KMgF3 (100) [Pm-3m] on top of WSe2 (0001) [P63/mmc] was studied in r2SCAN+rVV10, where its work of separation equals 0.349 J/m², its minimum interfacial distance equals 3.00 Å and its dipole potential step across the interface equals 0.0802 eV.
Within r2SCAN+rVV10, PtGe2 (101) [Pnnm] on top of MgO (100) [Fm-3m], fit 2 (remark: this method failed a lab check: work of separation) is found to have a work of separation of 0.727 J/m².
Ag (110) [Fm-3m] deposited on CsCl (110) [Pm-3m] was studied in r2SCAN+rVV10 with HSE06 band edges (remark: this method failed a lab check: a barrier's change between two metals on one substrate), where its n-type Schottky barrier height equals 2.80 eV and its p-type Schottky barrier height equals 3.79 eV.
Within a dielectric-dependent hybrid with spin–orbit coupling, the BiLuO3/CaSnO3 heterojunction on a (001) LaScO3 substrate is found to have a valence-band edge of BiLuO3 above that of CaSnO3 of 1.78 eV, a computed band gap of BiLuO3 of 3.56 eV and a computed band gap of CaSnO3 of 4.53 eV.
a film of SrO (100) [Fm-3m] on ZnS (110) [F-43m] was studied in r2SCAN+rVV10 with HSE06 band edges, where its valence-band edge of SrO above that of ZnS equals -0.483 eV and its conduction-band edge of SrO above that of ZnS equals 0.888 eV.
Within r2SCAN+rVV10, W2C (101) [Pbcn] on top of BAs (111)B [F-43m], fit 2 (remark: this method failed a lab check: work of separation) is found to have a work of separation of 3.91 J/m².
YBiHf2O8 in Fmm2 was studied in DD-r2SCANH with spin-orbit coupling, where its DD-r2SCANH minimum direct gap minus fundamental gap equals 0.14 eV.
the Ge/Sn0.125Ge0.875 heterojunction on a (001) Sn0.125Ge0.875 substrate was studied in HSE06 with spin–orbit coupling, where its conduction-band edge of Sn0.125Ge0.875 above that of Ge equals -0.115 eV, its valence-band edge of Ge above that of Sn0.125Ge0.875 equals -0.0178 eV, its computed band gap of Ge equals 0.401 eV and its computed band gap of Sn0.125Ge0.875 equals 0.268 eV.
Within r2SCAN meta-GGA, YIr2Si2 in P4/nmm is found to have a compression modulus of 194 GPa.
Be on GaP(001) was studied in r2SCAN meta-GGA, where its interface energy equals 1.60 J/m².
Within r2SCAN+rVV10 with HSE06 band edges, Au (111) [Fm-3m] deposited on BaF2 (111) [Fm-3m] (remark: this method failed a lab check: a barrier's change between two metals on one substrate) is found to have an n-type Schottky barrier height of 4.32 eV and a p-type Schottky barrier height of 4.51 eV.
silicon dioxide in R-3m was studied in r2SCAN meta-GGA, where its average volume per atom equals 15.0 A^3/atom. When SiO2 (P3121) is measured, the volume is 12.58 Å³/atom (diffraction).
Within r2SCAN meta-GGA, Pt3Pd on amorphous HfSiO4 (remark: a learned potential made the glass; this method failed a lab check: effective work function on HfO₂) is found to have a WF_eff of 5.50 eV.
P (010) [Cmce] on top of RuTe2 (110) [Pa-3] was studied in r2SCAN+rVV10, where its work of separation equals 0.434 J/m², its minimum interfacial distance equals 2.32 Å and its dipole potential step across the interface equals -0.102 eV.
the Ga0.3125In0.6875As/Al0.6875In0.3125As heterojunction on a (001) In0.625Al0.375As substrate was studied in HSE06 with spin–orbit coupling, where its conduction-band edge of Al0.6875In0.3125As above that of Ga0.3125In0.6875As equals 0.884 eV, its valence-band edge of Ga0.3125In0.6875As above that of Al0.6875In0.3125As equals 0.269 eV, its computed band gap of Ga0.3125In0.6875As equals 0.464 eV and its computed band gap of Al0.6875In0.3125As equals 1.62 eV.
Au (100) [Fm-3m] on top of SnO (001) [P4/nmm] was studied in r2SCAN+rVV10, where its minimum interfacial distance equals 2.58 Å and its dipole potential step across the interface equals 1.23 eV.
Within r2SCAN meta-GGA, the (11-20) surface of RbBeNbO4 in P31c is found to have a surface formation energy of 0.50 J/m².
Ru (10-11) [P63/mmc] on top of ScPO4 (110) [I41/amd] was studied in r2SCAN+rVV10, where its minimum interfacial distance equals 2.10 Å and its dipole potential step across the interface equals 0.220 eV.
Within r2SCAN meta-GGA, CuZn2GaO4 in Pmn21 is found to have a net magnetization of 0.00 μ_B/atom.
Within r2SCAN meta-GGA, erbium monosilicide in Cmcm (remark: 4f moments left out) is found to have a net magnetization of 0.00 μ_B/atom.
BiO2 (100) [C2/c] on top of InF3 (01-12) [R-3c] was studied in r2SCAN+rVV10, where its work of separation equals 0.251 J/m², its minimum interfacial distance equals 2.63 Å and its dipole potential step across the interface equals -0.423 eV.
NaCl (110) [Fm-3m] on top of CuInS2 (110) [I-42d] was studied in r2SCAN+rVV10, where its work of separation equals 0.692 J/m², its minimum interfacial distance equals 2.57 Å and its dipole potential step across the interface equals -1.18 eV.
Within r2SCAN+rVV10 with HSE06 band edges, WSi2 (110) [I4/mmm] deposited on SrTiO3 (110) [Pm-3m] (remark: this method failed a lab check: a barrier's change between two metals on one substrate) is found to have an n-type Schottky barrier height of 0.162 eV and a p-type Schottky barrier height of 3.17 eV.
a film of InAs (100) [F-43m] on Cu2ZnGeTe4 (001) [I-4] was studied in r2SCAN+rVV10 with HSE06 band edges, where its valence-band edge of InAs above that of Cu2ZnGeTe4 equals -0.311 eV and its conduction-band edge of InAs above that of Cu2ZnGeTe4 equals -0.410 eV.
Within r2SCAN meta-GGA, TaNb6W3 in P21/m is found to have an average volume per atom of 17.3 A^3/atom.
Within r2SCAN+rVV10, TiTe2 (0001) [P-3m1] on top of MgAu (110) [Pm-3m] is found to have a work of separation of 0.811 J/m², a minimum interfacial distance of 2.85 Å and a contact potential difference of 0.755 eV.
Within a dielectric-dependent hybrid with spin–orbit coupling, the NaSbO3/AgNb0.75Ta0.25O3 heterojunction on a (001) K0.5Na0.5NbO3 substrate is found to have a valence-band edge of NaSbO3 above that of AgNb0.75Ta0.25O3 of -1.33 eV, a computed band gap of NaSbO3 of 3.04 eV and a computed band gap of AgNb0.75Ta0.25O3 of 2.44 eV.
Pnma MoO3(100) on Fd-3m ZnGa2O4(100) was studied in r2SCAN+rVV10, where its work of separation equals 0.813 J/m² and its minimum interfacial distance equals 1.90 Å.
Within r2SCAN+rVV10 with HSE06 band edges, a film of BeO (11-20) [P63mc] on RbLaSe2 (10-14) [R-3m] is found to have a valence-band edge of BeO above that of RbLaSe2 of -3.26 eV and a conduction-band edge of BeO above that of RbLaSe2 of 3.46 eV.
Within r2SCAN+rVV10 with HSE06 band edges, a film of BiOCl (001) [P4/nmm] on Ca2AsI (10-14) [R-3m] is found to have a valence-band edge of BiOCl above that of Ca2AsI of -3.40 eV and a conduction-band edge of BiOCl above that of Ca2AsI of -2.14 eV.
NbGe2 (0001) [P6222] on top of CaSe (100) [Fm-3m] was studied in r2SCAN+rVV10 (remark: this method failed a lab check: work of separation), where its work of separation equals 1.04 J/m².
Within r2SCAN+rVV10, LaBi (100) [Fm-3m] on top of CdF2 (111) [Fm-3m] is found to have a minimum interfacial distance of 2.36 Å and a dipole potential step across the interface of -0.898 eV.